Calculated properties

- TaRh2Zn (I4/mmm): DFT (r2SCAN) bulk modulus B0 238 GPa
- HfTcP (P-62m): DFT (r2SCAN) bulk modulus B0 226 GPa
- potassium germanium tribromide (P213): DFT (r2SCAN) bulk modulus B0 11 GPa
- MgAlSiN3 (Cc): DFT (PBE) bulk modulus B0 179 GPa
- Al(OH)F2 (Cc): DFT (r2SCAN) bulk modulus B0 67 GPa
- Hg3WO6 (P-1): r2SCAN+rVV10 bulk modulus B0 42 GPa
- TaW3SiP (C2): DFT (r2SCAN) bulk modulus B0 285 GPa
- CoNi (P63/mmc): DFT (r2SCAN) bulk modulus B0 225 GPa
- NaBrF6 (R-3): DFT (r2SCAN) bulk modulus B0 13 GPa
- SrTiTeO6 (P312): DFT (r2SCAN) bulk modulus B0 103 GPa
- α-lead monoxide (P4/nmm): r2SCAN+rVV10 bulk modulus B0 34 GPa; vs measured: bulk modulus = 23.1 GPa (powder, high-pressure X-ray diffraction)
- SrBeGe (P63/mmc): DFT (r2SCAN) bulk modulus B0 57 GPa
- Ti2N2ICl (P2/c): r2SCAN+rVV10 bulk modulus B0 42 GPa
- Rb2NbBr6Cl (Fd-3m), NSP calculation: DFT (r2SCAN) bulk modulus B0 10 GPa
- wurtzite-stannite Cu2CdSiS4: DFT (r2SCAN) bulk modulus B0 80 GPa
- TbCuGe (P63mc): DFT (r2SCAN) bulk modulus B0 88 GPa